{"compound": "YRh₂Si₂(100) slab", "space_group": "I4/mmm, No. 139", "system": "thickness t = 4.0 Å", "method": "r2SCAN", "remark": "doubtful", "density of electronic states g(E) within roughly 0.2 eV on either side of the Fermi level [states/eV per atom]": 0.677}
{"compound": "ScVC₂(11-20) slab", "space_group": "R-3m, No. 166", "system": "thickness t = 7.7 Å", "method": "PBE", "density of electronic states g(E) within roughly 0.2 eV on either side of the Fermi level [states/eV per atom]": 0.411}
{"compound": "2H-BaCoO₃", "method": "r2SCAN", "V/N [A^3/atom]": 13.0, "expt.": "BaCoO3 (P-6m2): volume 13.11 Å³/atom (diffraction)"}
{"compound": "ZnS", "system": "film, in (10-10) orientation,, about 13 Å thick, with tellurium in place of the outermost sulfur", "method": "PBEsol", "electron affinity [eV]": 3.76}